Computed values

According to DFT (r2SCAN), monoclinic Ti2WMoC3 [Cm] has an E_f of -0.60 eV/atom.

According to r2SCAN+U+rVV10, monoclinic VCl3·6H2O [P2_1/c] has a C44 of 7.0 GPa, a C55 of 7.5 GPa, a C66 of 14.2 GPa, a C15 of 1.5 GPa, a C25 of 0.1 GPa and a C35 of -2.3 GPa.

At the DFT (r2SCAN) level, tetragonal lithium tetrahydroberyllate (Li2BeH4) [I-42m] shows a volume of 9.3 Å3/atom. In the lab, Li2BeH4 (P21/c) shows a volume of 8.76 Å³/atom (293 K, diffraction).

According to r2SCAN shifted to the HSE06 gap, CdZnO2 [Pmn21] has a refractive index n (λ → ∞) of 2.19, a high-frequency dielectric constant ε_∞ of 4.79, a real part of the complex refractive index at 589 nm of 2.23, a birefringence in the long-wavelength limit of 0.057, a birefringence (λ = 589 nm) of 0.058 and a direct absorption onset at α = 1 μm⁻¹ of 1.48 eV.

At the hybrid DFT (HSE06) level, monoclinic C3H9N9O [P2_1] shows a theoretical direct gap E_g^dir of 4.98 eV and a theoretical SOC-corrected band gap of 4.94 eV.

According to DFT (r2SCAN), Ga3Ge [P4/mmm] has a worst-axis ρ_0λ of 6.27 ×10⁻¹⁶ Ω m².

At the r2SCAN+rVV10 level, orthorhombic gadolinium tritelluride (GdTe3) [Cmcm] shows a Drude plasma energy ħΩ_p of 5.83 eV, a root-mean-square Fermi velocity of 14.4 ×10⁵ m/s, an interconnect figure of merit ρλ of 21.2 ×10⁻¹⁶ Ω m², a smallest principal plasma frequency of 0.73 eV, a largest principal value of ω_p of 7.21 eV and a ρλ product along the best axis of 13.9 ×10⁻¹⁶ Ω m².

According to r2SCAN + SOC, K2HgBr4 [Pbam] has a SOC-corrected r2SCAN band gap of 2.23 eV.